DFT results

formula  space group  case  expt.  functional  computed band gap [eV]
SrMgGaGe2  I-4m2, tetragonal  (100) surface, 6.5 Å film  -  hybrid DFT (HSE06)  0.00
Cs2MoOF5  I4mm  (100) surface, 12.9 Å film  -  DFT (PBEsol)  0.82
Rb2KAs  P63/mmc  (11-20) surface, 14.6 Å film  -  HSE12s  0.20
BiSeBr (bismuth selenobromide)  P3m1, trigonal  -  BiSeBr (Pnma): band gap = 1.5 eV (experimental value quoted from Springer Materials)  HSE06+D3  1.93
BiSF  Pnma, orthorhombic  -  -  HSE06+D3(BJ)  2.64
ScHfGe4  Amm2, orthorhombic  (010) surface, 11.4 Å film  -  DFT (PBEsol)  0.00
ScAgZn2  Fm-3m  (110) surface, 4.5 Å film  -  DFT (r2SCAN)  0.00
Nb2TiC3  C2/m, monoclinic  -  -  DFT (r2SCAN)  0.00
Y4CuZn2Ga  R-3m, rhombohedral  -  -  HSE03  0.00
CaCr2B6  Immm, orthorhombic  -  -  OFR2  0.00
Rb2LiAs  Cmcm  -  -  DFT (r2SCAN)  1.13
TiCoAl  I4mm, tetragonal  -  -  DFT (r2SCAN)  0.00
Sc5Co4Pd  P4/mmm, tetragonal  -  -  EV93  0.00
PbSnSSe  P21/m, monoclinic  (010) surface, 4.2 Å film  -  hybrid DFT (HSE06)  2.02
Pt6Cu2Zn  Fmmm  -  -  HISS  0.00
W2Mo13  P-1, triclinic  (010) surface, 12.8 Å film  -  DFT (r2SCAN)  0.00
Mg5STe4  I-4m2, tetragonal  -  -  LMBJ  3.22
HfTiS2Se2  Pm, monoclinic  nanosheet, 1 layer  -  rMS-RPBEl  0.35
La6RhCo2  P-31m, trigonal  (11-20) surface, 13.9 Å film  -  AM05  0.00
MnFe2PtCo2  P2/m, monoclinic  -  -  DFT (PBEsol)  0.00
Sc2InN3  Pmmn, orthorhombic  (100) surface, 9.6 Å film  -  hybrid DFT (HSE06)  0.99
SnGeHf2Br12  C2/m, monoclinic  -  -  r2SCAN+rVV10  2.53
CsRb2Ag3Bi2  R-3m, rhombohedral  -  -  DD-RSH-CAM  1.55
Ta2CoSi2  C2/m, monoclinic  (100) surface, 8.4 Å film  -  hybrid DFT (HSE06)  0.00
PtNi2Cu3  Cm  (010) surface, 6.5 Å film  -  vdW-DF-C09  0.00
GdPt2In  -  (10-10) surface slab, about 8 Å thick  -  hybrid DFT (HSE06)  0.00
TiCr2MnO8  Cm, monoclinic  -  -  DFT (r2SCAN)  0.18
Mg2FeGa3  P63/mmc, hexagonal  (10-10) surface, 13.5 Å film  -  hybrid DFT (HSE06)  0.00
Sm3SbO3  C2/m, monoclinic  (001) surface, 10.5 Å film  -  DFT (PBEsol)  0.00
InPS2Se2  C2  (100) surface, 5.9 Å film  -  HSE12s  1.86
TiTaNb2N4  P4mm, tetragonal  -  -  hybrid DFT (HSE06)  0.00
Mg2ZrTiO6  P21/c, monoclinic  -  -  optPBE-vdW  2.98